{"formula": "BeSnP2 (beryllium tin phosphide)", "sg": "I-42d", "case": "Li-for-Be substitution (LiBe), in the growth that favours it most", "xc": "r2SCAN with HSE06 band edges", "formation energy with Fermi level at valence band top (charge 0) [eV]": 1.61, "formation energy with Fermi level at valence band top (charge -1) [eV]": 1.66}
{"formula": "ordered In0.5Ga0.5As", "case": "C_i migration, ordered zinc-blende, 2+ charge state", "xc": "CCSD(T) embedded in RPA+", "remark": "The program warned of gap_may_close; The region's orbitals weren't clearly set apart from the rest in both structures, so the two regions may not be alike", "migration barrier (within the (0 0 1) plane) [eV]": 0.95}
{"formula": "In", "sg": "Fm-3m", "case": "(111) surface, ending in In over In", "xc": "r2SCAN", "surface energy [J/m²]": 0.34, "lab value": "In (I4/mmm): mean surface energy = 0.63 J/m² (generally measured just below melting point)"}
{"formula": "Cs4Zn3F10 (cesium zinc fluoride)", "sg": "Cmce", "case": "(010) facet, terminated by CsF over Zn, from the bulk band edges", "xc": "HSE06", "ionization potential [eV]": 7.26}
{"formula": "YCr4Al8 intermetallic", "sg": "I4/mmm", "case": "(100) facet, terminated by YAl4 over Al and, on the other side, terminated by Al over Al and 4 Cr", "xc": "r2SCAN", "mean surface energy [J/m²]": 1.50, "mean tensile surface stress averaged over directions [N/m]": 0.9}
{"formula": "Bi2(SeO3)2(SeO4)", "sg": "C2/c", "case": "(310) facet, terminated by Bi over BiO3", "xc": "r2SCAN", "empty surface states below conduction bottom [eV]": 0.26, "tensile surface stress averaged over directions [N/m]": 0.2}
{"formula": "ZnS", "sg": "F-43m", "case": "Ta migration by the interstitial mechanism, zinc-blende, charge +2, unpaired electrons: 3", "xc": "HSE06", "remark": "If the spin changes on the way, to 1 unpaired electrons, the barrier in r2SCAN could be as low as 1.21 eV; If the spin changes on the way, to 1 unpaired electrons, the barrier in HSE06 could be as low as 1.48 eV", "migration barrier (in all three dimensions) [eV]": 1.66}
{"formula": "wurtzite ZnO", "sg": "P6_3mc", "case": "N-for-O substitution neighboring a Na-for-Zn substitution (NO–NaZn)", "xc": "HSE06", "transition level above valence band (+2/-1) [eV]": 1.02, "transition level below conduction band (+2/-1) [eV]": 1.52}
{"formula": "TbPt2Sn", "sg": "P63/mmc", "case": "(0001) surface, ending in half a plane of Pt over Sn and, on the other side, ending in half a plane of Pt over Tb", "xc": "r2SCAN", "mean surface energy [J/m²]": 1.37, "mean tensile surface stress averaged over directions [N/m]": 1.2}
{"formula": "Al2Se3 (aluminum selenide)", "sg": "Cc", "case": "Se self-interstitial (Se_i), in the growth that favours it most", "xc": "r2SCAN+rVV10 with HSE06 band edges", "formation energy with Fermi level at valence band top (charge +2) [eV]": 0.51, "formation energy with Fermi level at valence band top (charge +1) [eV]": 1.02, "formation energy with Fermi level at valence band top (charge 0) [eV]": 1.33, "formation energy with Fermi level at valence band top (charge -1) [eV]": 4.15, "formation energy with Fermi level at valence band top (charge -2) [eV]": 6.26}
{"formula": "rock-salt CaSe", "sg": "Fm-3m", "case": "(210) surface, ending in half a plane of CaSe over CaSe", "xc": "r2SCAN+rVV10", "filled surface states above valence top [eV]": 0.12, "tensile surface stress averaged over directions [N/m]": 0.6}
{"formula": "Sb3O4Cl", "sg": "P2/c", "case": "(110) surface, ending in Sb over O, from the bulk band edges", "xc": "HSE06", "ionization potential [eV]": 6.32}
{"formula": "TiGeVO6", "sg": "P42nm", "case": "(210) surface, ending in 3 O over TiGeV and, on the other side, ending in 3 O over 3 O, TiGeV and 3 O", "xc": "r2SCAN+U", "mean surface energy [J/m²]": 1.00, "filled surface states above valence top [eV]": 0.89, "empty surface states below conduction bottom [eV]": 0.17, "mean tensile surface stress averaged over directions [N/m]": 1.2}
{"formula": "SrPb2O2Cl2", "sg": "C2/m", "xc": "r2SCAN+rVV10", "volume [Å³ per atom]": 23.8}
{"formula": "orthorhombic perovskite CuSeO3(101)", "case": "terminated by O over 2 Se, 2 O and 2 O", "xc": "r2SCAN", "outer atoms move out from slab middle (O) [Å]": -0.16}
{"formula": "Ca3Ga2P4 (calcium gallium phosphide)", "sg": "C2/c", "case": "(100) facet, terminated by a half layer of Ca over P, from the bulk band edges", "xc": "HSE06", "electron affinity [eV]": 0.83}
{"formula": "Ag0.75Hf0.25", "sg": "P63/mmc", "case": "random alloy", "xc": "r2SCAN", "mean nearest neighbour distances (Ag–Ag) [Å]": 2.95, "mean nearest neighbour distances (Ag–Hf) [Å]": 2.97, "mean nearest neighbour distances (Hf–Hf) [Å]": 3.02}
{"formula": "GeAsSe", "sg": "C2/m", "xc": "r2SCAN+rVV10", "layer thickness between outermost nuclei [Å]": 3.44, "layer spacing in the crystal [Å]": 5.74, "shortest contact between layers [Å]": 3.47}
{"formula": "ordered Hf0.875Zr0.125O2", "sg": "P1", "case": "F-for-O substitution (FO), site 1a at 0.19 0.55 0.4", "xc": "r2SCAN with HSE06 band edges", "unpaired electrons (charge +1)": 0.00, "unpaired electrons (charge 0)": 1, "unpaired electrons (charge -1)": 0.00}
{"formula": "Ti7NbN8 (titanium niobium nitride)", "sg": "Fm-3m", "case": "dilute O-for-N substitution (ON)", "xc": "r2SCAN", "heat of solution at saturation [eV]": 0.27, "change of volume [Å³ per solute atom]": 1.0}
{"formula": "Bi2Mg4O9 (bismuth magnesium oxide)", "sg": "P-3c1", "case": "O monovacancy (VO), site 12g at 0.03 0.37 0.92", "xc": "r2SCAN with HSE06 band edges", "remark": "further charges may be stable", "emission width at 300 K (electron capture at charge +2) [eV]": 0.57}
{"formula": "silver subfluoride (Ag2F)", "sg": "P-3m1", "case": "(10-10) facet, terminated by Ag over F", "xc": "r2SCAN", "surface energy [J/m²]": 0.77}
{"formula": "AgBS2", "sg": "R3c", "case": "H interstitial defect (H_i)", "xc": "DD-RSH-CAM", "transition level above valence band (+1/-1) [eV]": 1.71, "transition level below conduction band (+1/-1) [eV]": 2.15}
{"formula": "lautite (CuAsS)", "xc": "r2SCAN", "formation energy [eV per atom]": -0.24, "lab value": "formation enthalpy = -64.3 kJ/mol (at 298 K, by electromotive force measurements)"}
{"formula": "double perovskite Sr2ScSbO6", "sg": "P2_1/c", "case": "Sb monovacancy (VSb)", "xc": "r2SCAN with HSE06 band edges", "remark": "further charges may be stable", "zero phonon line (electron capture at charge -1) [eV]": 3.31, "relaxation energy (electron capture at charge -1) [eV]": 2.99}
{"formula": "LiAg2PS4", "sg": "I-42m", "case": "S vacancy", "xc": "DD-RSH-CAM", "transition level above valence band (+2/+1) [eV]": 0.61, "transition level below conduction band (+2/+1) [eV]": 2.77, "transition level above valence band (+1/0) [eV]": 0.85, "transition level below conduction band (+1/0) [eV]": 2.53}
{"formula": "wurtzite AlAs", "sg": "P6_3mc", "case": "self-trapped hole (STH)", "xc": "r2SCAN", "remark": "no self-trapped carrier was found", "trapping energy [eV]": 0.00}
{"formula": "Li8Nb2O9", "sg": "P-1", "case": "interstitial Li", "xc": "r2SCAN with HSE06 band edges", "remark": "further charges may be stable", "unpaired electrons (charge +1)": 0.00, "unpaired electrons (charge 0)": 1}
{"formula": "Ca2HfO4 (calcium hafnium oxide)", "sg": "Pbam", "case": "(111) facet, terminated by 2 O over CaO, from the bulk band edges", "xc": "r2SCAN", "ionization potential [eV]": 5.24}
{"formula": "MnSeO4·5H2O", "sg": "P-1", "case": "(011) surface, ending in O (out of OH) over half a plane of H, H (out of OH) and H, from the bulk band edges", "xc": "r2SCAN+U+rVV10", "ionization potential [eV]": 6.07}
{"formula": "β-AlF3", "case": "Cu interstitial defect (Cu_i)", "xc": "r2SCAN with HSE06 band edges", "unpaired electrons (charge +2)": 1, "unpaired electrons (charge +1)": 0.00, "unpaired electrons (charge 0)": 1, "unpaired electrons (charge -1)": 0.00}
{"formula": "CsLiHgTe2", "sg": "I-4m2", "case": "Li vacancy", "xc": "r2SCAN+rVV10 with HSE06 band edges", "remark": "further charges may be stable", "unpaired electrons (charge 0)": 1, "unpaired electrons (charge -1)": 0.00}